First-principles data

At the DFT-LDA level, gamma-indium(II) selenide [R3m, rhombohedral] (remark: without LO-TO splitting) shows a highest zone-center phonon frequency of 230 cm-1. As measured, InSe (R3m) has a highest zone-centre phonon of 227 cm⁻¹ (gamma (layered), Raman).
At the DFT-LDA level, fluorite-type PtAl2 [Fm-3m] (remark: without LO-TO splitting) shows a highest zone-center phonon frequency of 309 cm-1.
At the MACE-MPA-0 (machine-learned potential) level, YInAl<sub>2</sub>O<sub>6</sub> [R32, rhombohedral] (remark: without LO-TO splitting) shows a highest zone-center phonon frequency of 708 cm-1.
According to MACE-MPA-0 (machine-learned potential), Pb<sub>3</sub>ZnTe<sub>4</sub> [R-3m, rhombohedral] (remark: without LO-TO splitting) has a highest zone-center phonon frequency of 127 cm-1.